First-principles data

[DFT-PBE] cubic perovskite PbTiO₃, Pmmm initial structure: theoretical lowest direct band-gap energy E_dir = 1.600 eV
[PET-OMat-S (machine-learned potential)] MoCrB₈ [C2/m, no. 12]: formation enthalpy = -0.2 eV atom⁻¹
[DFT-PBE] HfNiGe₂ [Pmc2₁, no. 26], (001) biaxial strain, ε = +1%: near-Fermi-level density of states (DOS, window half-width ≈ 0.2 eV) = 0.559 states/eV per atom, total energy per atom referenced to zero strain = 1.679 meV atom⁻¹, average in-plane normal stress (+ tensile, − compressive) = 1.546 GPa
[PBE+D3(BJ)] TiZrS4 [P3m1]: formation enthalpy = -1.5 eV atom⁻¹
[WC] HfWTi₂Si₄ [Pm, no. 6]: near-Fermi-level density of states (DOS, window half-width ≈ 0.2 eV) = 0.559 states/eV per atom
[PET-OMat-S (machine-learned potential)] ZrS₂ [Fm3̄m, no. 225]: compression modulus = 105 GPa [measured: ZrS2 (P-3m1): bulk modulus 32.7 GPa (powder, synchrotron XRD without pressure medium)]
[DFT-PBEsol] Bi [P6₃/mmc, no. 194]: near-Fermi-level density of states (DOS, window half-width ≈ 0.4 eV) = 0.646 states/eV per atom
[DFT-r2SCAN] GeZrO₄ [Cmmm, no. 65]: formation enthalpy = -2.7 eV atom⁻¹
[DFT-PBE] MoCo₂B₃ [Pmc2₁, no. 26]: unit-cell edge length a = 2.754 Å, b-axis length = 8.671 Å, unit-cell edge length c = 4.707 Å
[DFT-PBEsol] Ti₃W₂Al₁₁ [P4mm, no. 99], -1.6% [110] uniaxial strain: near-Fermi-level density of states (DOS, window half-width ≈ 0.4 eV) = 0.400 states/eV per atom, total energy per atom referenced to zero strain = 3.528 meV atom⁻¹, axial stress under uniaxial loading (tensile positive) = -4.710 GPa
[DFT-PBEsol] InGa₃N₃As [P3m1, no. 156], +2.4% [0001] uniaxial strain: theoretical bandgap energy = 0.0 eV
[DFT-PBE] 10H-ZnS [P6₃mc, no. 186], (101̄0) biaxial strain, ε = +1%: unit-cell edge length c = 31.76 Å, crystallographic density D_x = 3.962 g/cm3, nearest-neighbor distance averaged over all atoms = 2.360 Å, shortest S–neighbor distance in the first coordination shell = 2.360 Å, longest center-to-vertex distance in the S coordination polyhedron = 2.376 Å, relative change in the (101̄0) interplanar spacing = -0.750 % [measured: unstrained ZnS (wurtzite 10H, P63mc): a = 3.824, c = 31.2 Å; unstrained ZnS (wurtzite, P63mc): density 4 g/cm³ (specific gravity)]
[DFT-PBE] Bi₄O₄SeTe [C2/m, no. 12], -1.5% [001] uniaxial strain (remark: doubtful: the gap is so narrow that the bands may be crossed or inverted): theoretical bandgap energy = 0.1 eV
[MACE-MPA-0+D3(BJ) (machine-learned potential)] Li₂TaAsO₆ [R3̄, no. 148]: Voigt–Reuss–Hill shear modulus = 110.3 GPa, Young's modulus E in the Hill approximation = 271.9 GPa, stiffness matrix element C11 = 306.0 GPa, stiffness matrix element C12 = 64.45 GPa, stiffness matrix element C13 = 124.2 GPa, stiffness matrix element C33 = 289.6 GPa
[MEAM (force field)] PtFe [R3̄m, no. 166], (0001) biaxial strain, ε = -2% (remark: not the ground state): atomic volume = 13 Å³/atom [measured: unstrained PtFe (P4/mmm): volume 13.80 Å³/atom (diffraction)]
[HSE06@PBE] MgZn₂O₃ [Cm, no. 8], (100) biaxial strain, ε = -1.2%: theoretical bandgap energy = 3.4 eV [measured: MgZn2O3 (alloy, P63mc): band gap 3.99 eV (film, optical transmission)]